Simulation summary

monoclinic VLiK2O4 (space group C2/m) | hybrid DFT (HSE06) | calculated direct band gap 5.70 eV
monoclinic MnCoPN3 (space group Cm) | r2SCAN+rVV10 | formation energy per atom -0.5 eV atom⁻¹
monoclinic Al2InRb (space group C2) | DFT (r2SCAN) | calculated energy gap 0.2 eV
trigonal BiZnSrH (space group P3m1) | DFT (r2SCAN) | formation energy per atom -0.6 eV atom⁻¹
tetragonal Pd4NaP2 (space group P4_2/mnm) | r2SCAN+rVV10 | mass density 7.78 g/cm3 | energy relative to competing phases 7 meV/atom | cohesion energy 4.25 eV atom⁻¹ | total DOS at the Fermi energy 0.31 per eV per atom
monoclinic TeSe2 (space group P2) | hybrid DFT (HSE06) | calculated direct band gap 1.47 eV
Sm4Fe3TiO12 (space group P-1) | hybrid DFT (HSE06) | average volume per atom 12 Å3/atom
MnP2O6 (space group I4122) | DFT (PBE) | formation energy per atom -2.0 eV atom⁻¹
rhombohedral Zn4NaAs3 (space group R-3m) | DFT (PBE) | average volume per atom 21 Å3/atom [observed: volume = 20.61 Å³/atom (200 K, diffraction)]
PdCl2 (space group R-3) | r2SCAN+rVV10 | average volume per atom 26 Å3/atom [observed: PdCl2 (Pnnm): volume = 23.33 Å³/atom (diffraction)]
La2MnGaO6 (space group C2/m) | r2SCAN+U | mass density 6.86 g/cm3 | energy relative to competing phases 18 meV/atom
MnCrTeSeI (space group Pnma) | r2SCAN+rVV10 | largest atom-resolved magnetic moment 4.33 μB | saturation magnetic polarisation J_s 0.72 T | ferromagnetic stabilization energy relative to the lowest competing magnetic order 29.3 meV per magnetic atom
CaPd2Sb (space group Fm-3m) | DFT (PBE) | formation energy per atom -0.7 eV atom⁻¹
rhombohedral ScFeF6 (space group R-3), gap: HSE06, wavelength: 589, thickness: 500 | an independent-particle absorption spectrum (r2SCAN+U, shifted to HSE06's gap) | Abbe number (ν_d) 48.1
trigonal Co3NbHf2 (space group P-3m1) | DFT (r2SCAN) | magnetic moment 0.7 Bohr magnetons per atom
monoclinic PdBi2Li8O10 (space group C2/m) | the RPA on the volume (on PBEsol's orbitals) | RPA atomic volume 10.35 Å3/atom [observed: volume = 10.37 Å³/atom (diffraction)]
tetragonal MgRa2Si2O7 (space group P-42_1m) | DFT (r2SCAN) | magnetic moment 0.0 Bohr magnetons per atom
tetragonal MnZnS2 (space group I-42d) | DFT (r2SCAN) | magnetic moment 0.0 Bohr magnetons per atom
tetragonal Bi2Ca2Sr2O (space group I4/mmm) | DFT (r2SCAN) | formation energy per atom -1.8 eV atom⁻¹
orthorhombic SnScRbO4 (space group Pmn2_1) | r2SCAN+rVV10 | average volume per atom 16 Å3/atom
orthorhombic CoMnB4 (space group Pmn2_1) | r2SCAN+rVV10 | magnetic moment 0.0 Bohr magnetons per atom
orthorhombic Pt3Tl2Se4 (space group Cmmm) | r2SCAN+rVV10 | formation energy per atom -0.4 eV atom⁻¹
RbInSe2 (space group C2/c) | r2SCANh | average volume per atom 36 Å3/atom
Mg3BiSb (space group P3m1) | HSE06+D3 | calculated energy gap 0.5 eV